Compound & Symmetry & System & experiment & Theory & Remark & Result \\
\hline
Sc3Ga2AlN6 & #8 & V_{Ga}^0 (site 1 of 2), 36-atom cell, from the pure elements & - & r2SCAN & - & ΔE_f 6.91 eV \\
In7P2As5 & #160 & - & - & r2SCAN+D3(BJ) & - & theoretical largest spacing between adjacent energy levels near the Fermi level 0.287 eV; theoretical gap between the highest occupied and lowest unoccupied levels 0.287 eV \\
WMoO6 & #38 & atomically thin sheet, 3 layers & - & rev-vdW-DF2 & - & average nearest-neighbor distance ⟨d_NN⟩ 1.811 Å; height difference Δz between the highest and lowest atoms 21.20 Å; avg. interlayer spacing 7.401 Å \\
ZrTiN & Pmn21 & neutral Ti vacancy, 24-atom cell, from the pure elements & - & LDA & doubtful: it includes the strain energy of another functional's geometry & ΔE_f 4.27 eV \\
BaCuF4 & #36 & V_{F}^0 (site 3 of 4), 24-atom cell & - & PBEsol & - & total spin magnetic moment of the cell 1 μ_B; largest atomic spin magnetic moment 0.587 μ_B \\
CdI2-type FeBr2 & P-3m1 & - & saturation moment per atom = 1.416 μB (in a saturating field, 4.2 K, magnetization above the metamagnetic transition at 3.15 T) & rVV10 & - & net magnetization 1.33 μB/atom \\
SnC2SiO8 & Imm2 & - & - & HSE06@PBE & - & theoretical band gap E_g 4.22 eV \\
MoSeTe & #186 & atomically thin sheet, 2 layers & - & HSE06 & doubtful & IP 4.49 eV \\
NbW2Mo3 & #12 & - & - & PBEsol & - & atomic volume 15.8 Å³ per atom \\
Zr2CS MAX phase & P63/mmc & (11-20) surface, 6.8 Å film & - & r2SCAN & - & work function Φ 3.20 eV \\
HfTiC & #160 & (11-20) surface, 4.7 Å film & - & PBEsol & - & work function Φ 3.35 eV \\
TaSn2S5Se & - & neutral Se vacancy in a sheet, 36-atom cell & - & r2SCAN & - & work function Φ 5.65 eV \\
GaScO3 & #8 & - & - & PBE & - & lattice constant a 12.83 Å; cell parameter along the b axis 3.200 Å; c 6.089 Å \\
Al2PSb & #156 & - & - & HSE06@PBE & - & theoretical min. direct gap 0.927 eV \\
half-Heusler NiMnSb & F-43m & (110) surface, 6.3 Å film & - & PBE & - & average nearest-neighbor distance ⟨d_NN⟩ 2.504 Å; slab thickness d between the centres of the outermost atoms 4.404 Å; smallest interatomic separation 2.420 Å \\
MnNiTe2 & #166 & - & - & PBEsol & - & lattice constant a 3.799 Å; c 18.97 Å; ρ 7.746 g/cm³; average nearest-neighbor distance ⟨d_NN⟩ 2.672 Å; smallest interatomic separation 2.638 Å \\